Nb2O5 (C2/c): calculated and measured properties

Density. In the lab it is 5.29 g/cm³ (B, X-ray). Calculations give 4.51 g/cm³ with r2SCAN meta-GGA and 4.56 g/cm³ with HSE06 hybrid DFT.

Volume. In the lab it is 11.91 Å³/atom (diffraction). Calculations give 13.97 Å³/atom with r2SCAN meta-GGA and 13.83 Å³/atom with HSE06 hybrid DFT.